[PBE0@PBE] PbCdSSe(11-20) surface [R3m], 4.2 Å film: calculated band gap = 3.4 eV
[GGA-PBE] CsScF4(100) surface [I-4m2], 8.1 Å film: calculated band gap = 6.4 eV
[GGA-PBEsol] LiGe2N3(110) surface [Cmc21], 4.8 Å film: calculated band gap = 2.2 eV [expt.: bulk LiGe2N3 (Cmc21): band gap 3.9 eV (powder, diffuse reflectance)]
[AM05] AgSn2 [I4/mmm]: calculated band gap = 0.0 eV
[r²SCAN+rVV10] NaBi [P4/mmm], (110) surface, 12.0 Å film: calculated band gap = 0.0 eV [expt.: bulk NaBi (L1_0, P4/mmm): band gap 0 eV (a metal, no gap)]
[PBE+D3] BaSeS(010) surface [Cc], 4.9 Å film: calculated band gap = 1.7 eV
[GGA-PBE] WSSe, two-dimensional (2D) nanosheet: calculated band gap = 1.8 eV
[HSE] B3 zirconium monocarbide: calculated band gap = 0.9 eV
[HSE] Al2B2N2SbAs [Pmm2]: calculated band gap = 0.6 eV
[LDA] Ge2BiSbTe5 [Cm], (010) surface, 9.1 Å film: calculated band gap = 0.0 eV
[PBE0@PBE] carbon dioxide (CO2) [P3121], (0001) slab, 4.6 Å film: calculated band gap = 8.5 eV
[r²SCAN+rVV10] Ge2BiSb3Te8 [Cm], two-dimensional (2D) nanosheet, 2 layers (remark: doubtful: so small a gap may close between the k-points): calculated band gap = 0.0 eV
[HSE] trigonal Te [P3121], (0001) surface, 7.9 Å film: calculated band gap = 0.0 eV [expt.: bulk Te (hexagonal, P3121): band gap 0.33 eV]
[rev-vdW-DF2] PtS2 [P-3m1], sheet, 2 layers: calculated band gap = 0.9 eV [expt.: PtS2 (1T layered, P-3m1): band gap 1.03 eV (few layers, film, 3.8 nm, 77 K, STS)]
[GW (G0W0@PBE)] Mg2TeS [P4/mmm]: calculated band gap = 1.8 eV
[r²SCAN] Sn2SiGeO8 [Immm]: calculated band gap = 2.3 eV